{"compound": "Cu2Sb", "space_group": "P4/nmm", "system": "-1.5% uniaxial strain along [110]", "method": "vdW-DF2", "mean atomic volume [A^3/atom]": 19.0, "experiment": "unstrained Cu2Sb (P4/nmm): volume 16.28 Å³/atom (diffraction)"}
{"compound": "RhPt", "space_group": "R-3m, #166", "method": "GGA-PBEsol", "density of states within about 0.2 eV of the Fermi energy [states/eV per atom]": 1.679, "average band velocity magnitude at E_F [10⁵ m/s]": 4.362}
{"compound": "zinc-blende TaC", "system": "+6.75% [001]/[110] shear strain", "method": "r²SCAN", "remark": "without LO-TO splitting", "highest Γ-point phonon frequency [1/cm]": 635}
{"compound": "TiSnSSe3", "system": "atomically thin sheet, uniaxial Δa/a_0 = +1%, with a the shortest lattice vector", "method": "WC+SOC", "remark": "doubtful", "vacuum work function [eV]": 5.85}